Calculated properties

Compound	Space group	Case	lab value	Functional	Volume [Å³ per atom]
Fe-Co-Sn compound FeCo2Sn	P4/mmm	-	-	DFT-r2SCAN	13.4
Mo2Y2O7 pyrochlore	-	-	volume 12.17 Å³/atom (diffraction)	DFT-PBEsol	12.1
LuGa2	P6/mmm	-	-	DFT-r2SCAN	18.8
ordered PbMgS0.5Se1.5	P4mm	+3% (110) biaxial strain	-	PET-OMat-S (machine-learned potential)	26.6
Ru-Ir-Ni-Cu compound RuIrNi2Cu8	I4/mmm	-	-	DFT-HSE06	12.0
potassium titanium oxide (K2Ti4O9)	C2/m	uniaxially strained by +2.4% along [010]	-	DFT-r2SCAN	13.4
Fe-Pt-Ni compound Fe2Pt3Ni3	Cm	-	-	DFT-r2SCAN	13.0
sodium manganese tin sulfide (Na2MnSnS4)	I-4	-	-	DFT-PBEsol	24.6
ordered Sn0.5Ge0.5SSe	Cm	-1% (100) biaxial strain	-	HSE06+D3	22.9
CoGaGe	Pnma	-0.75% biaxial strain in the (001) plane	-	MACE-MPA-0 (machine-learned potential)	14.7
SiGe5O12	Cm	at p = 1.5 GPa	-	DFT-PBEsol	13.8
ordered MgZnSi0.5Ge0.5O4	Cm	at p = 16 GPa	-	PET-OMat-S+D3(BJ) (machine-learned potential)	9.9
Ru-Rh compound RuRh8	I4/mmm	-1% (001) biaxial strain	-	PET-OMAD-S (machine-learned potential)	13.3
titanium chloride (TiCl2)	Fmm2	-	-	HSE06+D3	19.2
Fe-Pt compound Fe7Pt	I4/mmm	-	-	DFT-r2SCAN	12.3
Fe-Tl-Sn compound Fe6TlSn	P4/mmm	opposite spins on successive (100) layers	-	DFT-PBEsol	13.2